Computed values

Within DFT-r2SCAN, GaCdPt<sub>2</sub> (P4/mmm) (remark: doubtful: two programs disagree under PBEsol) is found to have a mass per unit volume of 14.93 g cm⁻³.
Within DFT (LDA), ZnNaCl<sub>3</sub> (R-3) is found to have a min. optical phonon freq. at Γ (imag. as negative) of 75.20 cm-1.
CdB<sub>2</sub>PbO<sub>6</sub> (R-3) was studied in DFT-PBEsol, where its single-crystal elastic constant C13 equals 90.90 GPa, its single-crystal elastic constant C33 equals 134.8 GPa, its single-crystal elastic constant C44 equals 44.34 GPa, its Poisson's ratio (Hill) equals 0.328, its v<sub>L</sub> (polycrystal) equals 5.492 km s⁻¹ and its transverse elastic wave velocity in the polycrystal equals 2.778 km s⁻¹.
RuNa<sub>2</sub>Br<sub>6</sub> (R-3) was studied in r²SCAN+rVV10, where its formation enthalpy equals -1.18 eV/atom.
Within DFT-PBEsol, Ag<sub>3</sub>H<sub>2</sub>F (I4/mmm) is found to have a formation enthalpy of -0.10 eV/atom.
Within DFT (LDA), BaAl2S4 (I422) (remark: without LO-TO splitting) is found to have a top zone-centre optical mode of 511 cm-1.
B<sub>2</sub>NP (R3m) ((10-10) plane strained biaxially by +3%) was studied in DFT-PBEsol, where its E<sub>strain</sub> equals 25.86 meV atom⁻¹ and its ⟨σ<sub>∥</sub>⟩ (tension positive) equals 15.19 GPa.
PdYLiGe (F-43m) was studied in DFT-PBEsol, where its min. optical phonon freq. at Γ (imag. as negative) equals 136.9 cm-1 and its birefringence Δn (n<sub>e</sub> − n<sub>o</sub>) equals 0.000.
orthorhombic Cu<sub>2</sub>GeSe<sub>3</sub> (Imm2) ((001) plane strained biaxially by +0.5%) was studied in PET-MAD-S 1.6 (machine-learned potential), where its E<sub>strain</sub> equals 0.226 meV atom⁻¹ and its ⟨σ<sub>∥</sub>⟩ (tension positive) equals 0.333 GPa.
MoZr<sub>2</sub>Si<sub>6</sub> (C222) was studied in DFT-r2SCAN, where its formation enthalpy equals -0.46 eV/atom.
Within DFT-r2SCAN, InV<sub>2</sub> (I4/mmm) (uniaxial strain ε = -1.5% along [001]) is found to have a ρ<sub>ph</sub>(300 K) in the ab plane of 11.84 uOhm cm, a c-axis ρ<sub>e</sub>-ph at room temperature of 73.88 uOhm cm, an electron-phonon coupling constant λ of 0.268 and a mean free path l<sub>e</sub> of conduction electrons at room temperature of 7.430 nm.
Within r²SCAN+rVV10, SnZn4SSe4 (R3m) is found to have a cell volume per atom of 24.0 Å^3/atom.
InGd<sub>2</sub>CaS (P4/mmm) was studied in DFT-PBEsol (remark: not the ground state), where its transverse elastic wave velocity in the polycrystal equals 2.406 km s⁻¹ and its θ<sub>D</sub> from elastic constants equals 261.7 K.
Within DFT-HSE06, Cd<sub>5</sub>Mg<sub>2</sub>S<sub>7</sub> (R3m) is found to have a computed band gap of 2.48 eV.
Within DFT-PBEsol, CuLi<sub>2</sub> (I4/mmm) is found to have a ρλ perpendicular to the c-axis of 7.400 10⁻¹⁶ Ω m² and a ρλ figure of merit for c-axis transport of 10.79 10⁻¹⁶ Ω m².
Within r²SCAN+rVV10, Zr<sub>3</sub>MgN (Pmmm) (uniaxial strain ε = -1.2% along [100]) is found to have a N(E) within ~0.2 eV of E<sub>F</sub> of 0.530 states/eV per atom.
Within DFT-HSE06, TlNa<sub>2</sub>SbSe<sub>4</sub> (I-42m) is found to have a cell volume per atom of 31.3 Å^3/atom.
Within DFT-r2SCAN, SnSi<sub>2</sub>CGe<sub>2</sub> (I-4m2) is found to have a formation enthalpy of 0.43 eV/atom.
Within DFT-r2SCAN, Cu<sub>2</sub>OSe (I-42d) is found to have a min. optical phonon freq. at Γ (imag. as negative) of 27.36 cm-1.
Within HSE12, CuAlSiSe4 (I-4) is found to have a single-crystal elastic constant C13 of 33.73 GPa, a single-crystal elastic constant C33 of 72.04 GPa, a single-crystal elastic constant C44 of 39.10 GPa, a Poisson's ratio (Hill) of 0.230, a v<sub>L</sub> (polycrystal) of 4.269 km s⁻¹ and a transverse elastic wave velocity in the polycrystal of 2.529 km s⁻¹.
Ga<sub>4</sub>InMgS<sub>8</sub> (F-43m) (uniaxial strain ε = -2% along [111]) was studied in MVS, where its computed band gap equals 0.00 eV.
Within DFT-r2SCAN, HgSO<sub>4</sub> (Pmn2<sub>1</sub>) is found to have a cell volume per atom of 12.8 Å^3/atom. Measurements on it find a volume of 12.65 Å³/atom (diffraction).
Within r²SCAN+SOC, O (P42/mnm) (at 3 GPa) is found to have a net magnetic moment μ of 1.00 μB/atom.
InAg<sub>5</sub> (P-62m) was studied in DFT-r2SCAN, where its N(E) within ~0.2 eV of E<sub>F</sub> equals 0.260 states/eV per atom, its directionally averaged bare plasma frequency equals 7.657 eV, its unscreened plasma energy in the basal plane equals 7.135 eV, its Drude plasma frequency for light polarized along c equals 8.606 eV, its direction-averaged ρλ equals 11.15 10⁻¹⁶ Ω m² and its ρλ perpendicular to the c-axis equals 12.35 10⁻¹⁶ Ω m².
Within DFT (LDA), LiYAuAl (F-43m) is found to have a cell volume per atom of 17.6 Å^3/atom.
Zr4CoPd (P4/mmm) was studied in MACE-MPA-0 (machine-learned potential), where its compression modulus equals 131 GPa.
In<sub>2</sub>Ir<sub>3</sub>CoZr<sub>2</sub> (C222) ((010) plane strained biaxially by +2%) was studied in r²SCAN+rVV10, where its cell volume per atom equals 16.8 Å^3/atom.
PtS<sub>2</sub>Cl<sub>2</sub> (C2/m) was studied in HSE06+D3(BJ), where its computed band gap equals 1.46 eV.
Within MACE-MPA-0 (machine-learned potential), SrGeSn2O6 (Imm2) is found to have a compression modulus of 113 GPa.
In2Al2AsSb3 (P-4m2) was studied in DFT-HSE06, where its conduction-band effective mass equals 0.07 m0.
Within HSE06+BSE, ZrHfO<sub>4</sub> (Cmmm) (6 GPa) is found to have an E<sub>B</sub> of the lowest-lying direct exciton of 0.431 eV and a n(589 nm) with excitonic effects of 2.209.
Within PET-OMat-S (machine-learned potential), K2LiTlI4 (P2/m) is found to have a min. optical phonon freq. at Γ (imag. as negative) of -112.9 cm-1.